BaCaMg₄N₄ (space group P-3m1) was studied in r2SCAN, where its net magnetization equals 0.00 μB/atom. Ba₇SrPb₆Ti₂O₂₄ (space group Cm) was studied in HSE06, where its net magnetization equals 0.00 μB/atom. Sn₂SF₂ (space group I4/mmm) was studied in HSE06, where its calculated Eg^dir equals 0.58 eV. Within r2SCAN, CdSnSe₂ (space group R-3m) is found to have a calculated Eg^dir of 0.65 eV. Within r2SCAN, a Zr₃TiO₈(100) slab (space group I-42m) is found to have an E_surf of 1.51 J/m^2. CdGeTeO₆ (space group P312) was studied in r2SCAN, where its bulk elastic modulus equals 138 GPa. Within r²SCAN+rVV10, GaS (space group C2/m) is found to have a mean atomic volume of 21.8 Å³ per atom. When GaS (P63/mmc) is measured, the volume is 21.57 Å³/atom (diffraction). Within r²SCAN+rVV10, the (110) surface of Os2GaAl3 (space group C2) (remark: may be polar) is found to have an E_surf of 2.42 J/m^2.